DFT results

Q: What does r²SCAN+rVV10 give for Br4CrK2 (P4/mmm)?
A: The density is 3.19 g/cm³, the energy above competing phases is 24 meV/atom and the cohesive energy is 3.18 eV/atom.

Measurements on MnO6Sr2W (P21/c) find a volume of 12.92 Å³/atom (diffraction).
Q: What does r2SCAN meta-GGA give for MnO6Sr2W (C2/c)?
A: The volume is 12.8 Å³/atom.

Q: What does r2SCAN meta-GGA give for NaLi2F3 (P-3m1)?
A: The volume is 9.3 Å³/atom.

In experiments on GeMnPd (P-62m), the volume is 15.17 Å³/atom (diffraction).
Q: What does r2SCAN meta-GGA give for GeMnPd (P4/nmm)?
A: The volume is 15.7 Å³/atom.

Q: What does PBEsol, at 300 K with vibrations give for Ga2GeN4Zn (I-4)?
A: The volume at 300 K with vibrations by PBEsol is 11.42 Å³ per atom.

Q: What does r2SCAN meta-GGA give for spinel lithium zinc chloride?
A: The shear modulus is 17.5 GPa and the Young's modulus is 45 GPa.

Q: What does DFT (PBEsol) give for BSe2Ta2 (P-3m1)?
A: The resistivity at 300 K is 55.8 μΩ cm.

Task: estimate the r2SCAN meta-GGA result for cobalt metaborate (I-4).
Answer: largest atomic moment 2.49 μB, magnetisation 0.00 T and lead of parallel spins over the best other order -6 meV per magnetic atom

Q: What does r2SCAN meta-GGA give for AcNi2O6Sr (Fm-3m)?
A: The formation energy is -2.14 eV/atom.

Q: What does r²SCAN+U give for CaF6NiRb2 (P4/mmm)?
A: The magnetic moment is 0.00 μB/atom.

Q: What does r²SCAN+U give for MoSbO4 (I41md)?
A: The volume is 12.0 Å³/atom.

Task: estimate the HSE06 hybrid DFT result for C4H2S4 (P1).
Answer: computed least direct gap 0.90 eV

Q: What does r2SCAN meta-GGA give for LuPtIn (P-62m)?
A: The shear modulus is 36 GPa and the Young's modulus is 98 GPa.

Q: What does HSE06 hybrid DFT give for Cl4HgLi2 (I-4)?
A: The computed least direct gap is 4.34 eV.

Task: estimate the r2SCAN meta-GGA result for AsPSnY (P4/nmm).
Answer: magnetic moment 0.00 μB/atom

Task: estimate the r²SCAN fit to orders, Monte Carlo result for Cr5LiSe8 (C2/m).
Answer: Curie temperature by the fit to orders 251 K

Q: What does r2SCAN meta-GGA give for BCoTi (Pmma) (spin-paired calculation)?
A: The formation energy is -0.68 eV/atom.

Q: What does HSE06 hybrid DFT give for Ba2Sn (Pnma)?
A: The computed least direct gap is 0.38 eV.

Task: estimate the r2SCAN meta-GGA result for Co2NaO6Sc (Pmc21).
Answer: volume 9.2 Å³/atom

Q: What does r2SCAN meta-GGA give for O6TeWZn (P3)?
A: The bulk modulus is 53 GPa.

Q: What does r2SCAN meta-GGA give for AgClCr2Se3 (Ima2)?
A: The density is 5.24 g/cm³, the energy above competing phases is 25 meV/atom and the cohesive energy is 3.48 eV/atom.

Q: What does r²SCAN+D4 give for CdThBr6 (R3)?
A: The formation energy is -1.60 eV/atom.

Q: What does HSE06 hybrid DFT give for YNiSb (F-43m)?
A: The computed band gap is 0.44 eV.

Q: What does r²SCAN+rVV10 give for BaO4Sb2 (Pbcn)?
A: The density is 6.06 g/cm³, the energy above competing phases is 58 meV/atom and the cohesive energy is 4.71 eV/atom.